Simulation summary

DFT (PBE) run on RbLuTi2O6 (space group Amm2) finished: ρ = 5.991 g/cm3, mean nearest-neighbour distance = 1.995 Å, lattice constant a = 7.712 Å, cell length b = 5.597 Å, length of lattice vector c = 5.807 Å, mean distance d_avg of the 20 nearest atoms from the Rb site = 3.140 Å
r2SCAN meta-GGA run on TaWCo6 (space group P4/mmm) finished: ρ = 12.98 g/cm3, mean nearest-neighbour distance = 2.510 Å, lattice constant a = 3.581 Å, length of lattice vector c = 7.164 Å, mean distance d_avg of the 12 nearest atoms from the Co site = 2.533 Å
DFT (PBE) run on Heusler AlTaRu2 finished: ρ = 11.52 g/cm3, mean nearest-neighbour distance = 2.677 Å, lattice constant a = 6.183 Å, mean distance d_avg of the 8 nearest atoms from the Al site = 2.677 Å [measured: a = 6.13 Å (powder X-ray diffraction)]
r2SCAN+rVV10 run on TlI (space group Cmcm) finished: ρ = 7.143 g/cm3, mean nearest-neighbour distance = 3.326 Å, lattice constant a = 4.604 Å, cell length b = 12.88 Å, length of lattice vector c = 5.197 Å, smallest separation between any thallium atom and another atom = 3.326 Å [measured: density 7.1 g/cm³ (298 K), a = 4.582, b = 12.92, c = 5.251 Å (diffraction, on the paper's own axes)]